ordered Mg0.75Zn0.25Se0.25Te0.75 (Cm, no. 8), +1.5% biaxial strain parallel to (100) / PBEsol+D3 / calculated direct gap Eg,dir 1.494 eV
LiSrAs (P4/nmm, no. 129) / GAM / calculated direct gap Eg,dir 0.747 eV
Ca2InSbO6 (C2/m, no. 12), +0.8% biaxial strain parallel to (100) / RS-DDH / calculated direct gap Eg,dir 4.710 eV; vs experimental value: unstrained Ca2InSbO6 (P21/c): band gap 4.5 eV (powder, diffuse reflectance)
La3O4Br (P4/mmm, no. 123) / GGA-PBEsol / calculated direct gap Eg,dir 3.045 eV
PdTl2F6 (Fm-3m, no. 225) / HSE / calculated direct gap Eg,dir 2.983 eV
Be4SeO7 (F-43m), on the lattice of Be4TeO7 / B1WC / calculated direct gap Eg,dir 1.243 eV
zirconium oxide (Pbca, no. 61), keeping the SnO2 lattice / HSE / calculated direct gap Eg,dir 5.593 eV; vs experimental value: unstrained ZrO2 (monoclinic, P21/c): smallest direct gap 5.3 eV (electron energy loss spectroscopy)
Pb3GeO8 (R-3, no. 148), keeping the Sn3GeO8 lattice / HISS+SOC / calculated direct gap Eg,dir 2.353 eV
LaLuY2O6 (Pm, no. 6), ε = +1% along [100], all other strain components zero / r2SCAN+rVV10+SOC / calculated direct gap Eg,dir 4.461 eV
zinc-blende beryllium sulphide (F-43m, no. 216), -2% biaxial strain parallel to (110) / QSGW / calculated direct gap Eg,dir 7.665 eV
Cs2K2CdP2 (R-3m, no. 166) / DD-r2SCANH / calculated direct gap Eg,dir 2.084 eV
In5Ga2P5As2 (R3m, no. 160), +1.5% biaxial strain parallel to (0001) / RS-DDH / calculated direct gap Eg,dir 0.644 eV